formula & space group & case & functional & remark & result & experimental value \\
\hline
antiperovskite Dy$_{3}$AlC & - & - & r2SCAN+rVV10 & 4f levels left out & calculated band gap 0.00 eV & - \\
CrRe$_{2}$Ir$_{2}$ intermetallic & P6$_{3}$/mmc & - & r²SCAN & - & mean atomic volume 14.2 Å³/atom & - \\
InAlSi2Se6 & P1 & - & r2SCAN+rVV10 & - & mass density 4.30 g cm⁻³; energy relative to the most stable decomposition products 48 meV/atom; cohesive energy of the solid 3.85 eV per atom & - \\
sodium strontium scandium selenide (NaSr$_{2}$ScSe$_{4}$) & Cmmm & - & G0W0 with the Bethe-Salpeter equation (from r2SCAN) & - & calculated optical band gap (G0W0-BSE) 3.20 eV; lowest direct exciton energy (G0W0+BSE) 3.20 eV; calculated exciton binding energy included in the optical gap 0.26 eV & - \\
ordered Zr$_{0.2}$Ti$_{0.8}$N & I4/m & - & r²SCAN & - & mean atomic volume 10.1 Å³/atom & - \\
FeOCl·2H$_{2}$O & C2/c & - & r2SCAN+rVV10 & - & formation energy from the elements -1.14 eV per atom & - \\
Pt$_{6}$Be$_{2}$Al$_{7}$ intermetallic & C2/m & - & r²SCAN & - & formation energy from the elements -0.91 eV per atom & - \\
potassium sodium antimonide (K$_{2}$NaSb) & F$\bar{4}$3m & element: Na & PBEsol, harmonic & - & Na RMS thermal displacement per Cartesian direction at 298 K from PBEsol 0.204 angstrom & - \\
barium cobalt oxide (Ba$_{2}$Co$_{2}$O$_{5}$) & Ama2 & - & r2SCAN+U & - & mean atomic volume 15.5 Å³/atom & - \\
Fe$_{9}$Rh$_{7}$ intermetallic & Pm$\bar{3}$m & - & r²SCAN & - & total magnetic moment per atom 2.25 μ_B/atom & - \\
lead manganese oxide (PbMn$_{2}$O$_{4}$) & Ama2 & - & r2SCAN+U+rVV10 & - & mean atomic volume 12.3 Å³/atom & - \\
Ba3Gd2Th5As10 & P-3m1 & - & r2SCAN+rVV10 & the magnetic order is undecided & total magnetic moment per atom 0.00 μ_B/atom & - \\
cesium nickel iodide (CsNiI$_{3}$) & Pm$\bar{3}$m & transition: Néel & r2SCAN+U fit to orders, Monte Carlo & - & Néel temperature T$_{N}$ from a fit to the energies of magnetic orderings 341 K & - \\
magnesium zirconium germanide (MgZrGe) & I4/mmm & - & GGA-PBE & - & mass density 5.41 g cm⁻³; energy relative to the most stable decomposition products 27 meV/atom; cohesive energy of the solid 4.35 eV per atom; electronic density of states at the Fermi level N(E$_{F}$) 0.43 per eV per atom & - \\
Mn$_{2}$C$_{6}$SbBr & P3m1 & - & r2SCAN+rVV10 & - & formation energy from the elements -0.07 eV per atom & - \\
magnesium antimonate (MgSb$_{2}$O$_{6}$) & P$\bar{3}$1m & - & r2SCAN+rVV10 & - & mass density 5.30 g cm⁻³; energy relative to the most stable decomposition products 219 meV/atom; cohesive energy of the solid 4.53 eV per atom & MgSb2O6 (byströmite, P42/mnm): density 5.99 g/cm³ (calculated from X-ray cell) \\
RuRh$_{7}$Ga$_{8}$ intermetallic & Pm$\bar{3}$m & - & r²SCAN & - & mass density 10.60 g cm⁻³; cohesive energy of the solid 4.90 eV per atom; electronic density of states at the Fermi level N(E$_{F}$) 0.221 per eV per atom & - \\
BaGa2GeSe6 & P1 & - & an optimally tuned hybrid (PBE-based, with a spin-orbit correction) & - & calculated energy difference ΔE$_{g}$ between the smallest direct and fundamental band gaps using the optimally tuned (OT) hybrid 0.13 eV & - \\
Lu2InC & P63/mmc & - & r²SCAN & - & bulk elastic modulus 82 GPa & - \\
lithium barium cadmium sulfide (Li$_{2}$Ba$_{6}$Cd$_{2}$S$_{9}$) & P$\bar{3}$m1 & - & r2SCAN+rVV10 & - & total magnetic moment per atom 0.00 μ_B/atom & - \\
titanium(IV) fluoride (TiF$_{4}$) & I4$_{1}$/amd & no spin & r2SCAN+rVV10 & - & mean atomic volume 10.2 Å³/atom & - \\
K$_{8}$Ni$_{2}$Se$_{2}$Cl$_{7}$ & I4/mmm & - & GGA-PBE & - & mass density 2.78 g cm⁻³; energy relative to the most stable decomposition products 75 meV/atom; cohesive energy of the solid 3.22 eV per atom; electronic density of states at the Fermi level N(E$_{F}$) 0.30 per eV per atom & - \\
CsKPt3Se4 & Cmme & - & HSE & - & calculated band gap 1.91 eV & - \\
LiBiO2 & Ibam & - & HSE & - & calculated minimum direct band gap 3.23 eV & - \\
nickel(II) dichromate (NiCr$_{2}$O$_{7}$) & P2$_{1}$ & - & r2SCAN+U & - & formation energy from the elements -1.53 eV per atom & - \\
nickel zirconium sulfide (Ni$_{3}$Zr$_{4}$S$_{8}$) & P3m1 & - & r²SCAN & - & mass density 4.87 g cm⁻³; energy relative to the most stable decomposition products -3 meV/atom; cohesive energy of the solid 5.49 eV per atom & - \\
PdIn intermetallic & Pm$\bar{3}$m & - & r²SCAN & - & mass density 10.54 g cm⁻³; energy relative to the most stable decomposition products 6 meV/atom; cohesive energy of the solid 3.82 eV per atom; electronic density of states at the Fermi level N(E$_{F}$) 0.31 per eV per atom & - \\
nickel lead sulfide (Ni$_{3}$Pb$_{2}$S$_{2}$) & I2$_{1}$3 & - & r²SCAN & - & mass density 8.41 g cm⁻³; cohesive energy of the solid 4.01 eV per atom; electronic density of states at the Fermi level N(E$_{F}$) 0.405 per eV per atom & Ni3Pb2S2 (β, shandite, R-3m): density 8.867 g/cm³ (X-ray) \\
sodium tetrahydridogallate (NaGaH$_{4}$) & Cmcm & - & r²SCAN & - & H Bader charge -0.49 e & - \\
gadolinium trihydroxide (Gd(OH)$_{3}$) & P2$_{1}$ & - & r2SCAN+rVV10 & - & mean atomic volume 8.6 Å³/atom & Gd(OH)3 (P63/m): volume 9.00 Å³/atom (diffraction) \\
sodium thallium cerium oxide (Na$_{3}$TlCeO$_{5}$) & C2/m & - & r²SCAN & - & mass density 5.95 g cm⁻³; energy relative to the most stable decomposition products 28 meV/atom; cohesive energy of the solid 4.41 eV per atom & - \\
Ba$_{4}$NI$_{4}$F & I222 & - & evGW0 from r2SCAN & - & evGW0 direct band gap 3.26 eV & - \\